Calculated properties

zinc-blende AlP [F-43m] | HSE06 hybrid DFT | calculated minimum direct band gap 4.16 eV | density 2.34 g/cm³ | formation energy with respect to competing phases -567 meV per atom [observed: smallest direct gap 3.58 eV (zincblende, 300 K), density 2.4 g/cm³ (cubic, 300 K)]
manganese vanadium oxide MnVO4 [C2/c] | HSE06 hybrid DFT | calculated minimum direct band gap 2.69 eV
ordered Mg0.25Cd0.75O [P-43m] | HSE06 hybrid DFT | calculated minimum direct band gap 1.83 eV | density 5.86 g/cm³ | formation energy with respect to competing phases 61 meV per atom
Rb3Mg2Br7 [I4/mmm] | HSE06 hybrid DFT | calculated minimum direct band gap 4.88 eV
cesium tin telluride Cs2SnTe5 [I4/mcm] | HSE06 hybrid DFT | calculated minimum direct band gap 1.26 eV | calculated energy gap including spin-orbit interaction 1.18 eV
CaZrB2O6 [R-3] | r2SCAN meta-GGA | calculated minimum direct band gap 5.05 eV
ordered Sn0.2Ge0.8Te0.8Se0.2 [R3m] | HSE06+D3 | calculated minimum direct band gap 0.77 eV | calculated energy gap including spin-orbit interaction 0.57 eV | density 6.32 g/cm³ | formation energy with respect to competing phases 13 meV per atom
β-K2SO4-type MoRb2O4 | HSE06 hybrid DFT | calculated minimum direct band gap 6.17 eV | calculated energy gap including spin-orbit interaction 6.17 eV | density 3.63 g/cm³ | formation energy with respect to competing phases -167 meV per atom [observed: density 3.831 g/cm³ (II, orthorhombic, Pmcn setting, X-ray powder diffraction)]
ordered Mg0.25Cd0.5Zn0.25O [Imma] | HSE06 hybrid DFT | calculated minimum direct band gap 1.96 eV
InCrO3 [R3c] | HSE06 hybrid DFT | calculated minimum direct band gap 3.84 eV | calculated energy gap including spin-orbit interaction 3.43 eV
Re6Tl5Se8Cl7 [R3c] | HSE06 hybrid DFT | calculated minimum direct band gap 2.92 eV
Sc4SrSi5O17 [P21/m] | HSE06 hybrid DFT | calculated minimum direct band gap 6.60 eV
Rb2PtAs2 [Cmcm] | HSE06 hybrid DFT | calculated minimum direct band gap 1.20 eV
orthorhombic BiSbSe3 [Pnma] | HSE06 hybrid DFT | calculated minimum direct band gap 1.40 eV
orthorhombic InS | HSE06 hybrid DFT | calculated minimum direct band gap 2.42 eV | calculated energy gap including spin-orbit interaction 1.81 eV [observed: smallest direct gap 2.44 eV (single crystal, 300 K, optical measurements), band gap 1.9 eV (single crystal, 300 K, optical measurements)]
ErNaP2S6 [P-1] | HSE06 hybrid DFT (remark: 4f levels left out) | calculated minimum direct band gap 3.62 eV | calculated energy gap including spin-orbit interaction 3.57 eV
lanthanum bismuth oxide La3BiO6 [Ibca] | HSE06 hybrid DFT | calculated minimum direct band gap 4.03 eV
K3SeI [Pnma] | HSE06 hybrid DFT | calculated minimum direct band gap 2.66 eV
Na2GeTeO6 [R3] | HSE06 hybrid DFT | calculated minimum direct band gap 5.08 eV | calculated energy gap including spin-orbit interaction 4.94 eV
mercury gallium sulfide HgGa2S2 [R-3m] | HSE06 hybrid DFT | calculated minimum direct band gap 1.79 eV | calculated energy gap including spin-orbit interaction 1.52 eV
rubidium sodium titanium oxide RbNaTiO3 [C2/c] | HSE06 hybrid DFT | calculated minimum direct band gap 5.39 eV | calculated energy gap including spin-orbit interaction 5.32 eV
Mg6TiO8 [Fm-3m] | HSE06 hybrid DFT | calculated minimum direct band gap 5.59 eV | density 3.57 g/cm³ | formation energy with respect to competing phases 29 meV per atom
BaAu2S2 [I41/amd] | HSE06 hybrid DFT | calculated minimum direct band gap 2.56 eV | calculated energy gap including spin-orbit interaction 2.45 eV [observed: band gap 2.49 eV]
In2CdGeAs4 [I-42m] | HSE06+D3 | calculated minimum direct band gap 0.65 eV | calculated energy gap including spin-orbit interaction 0.56 eV | density 5.76 g/cm³ | formation energy with respect to competing phases 6 meV per atom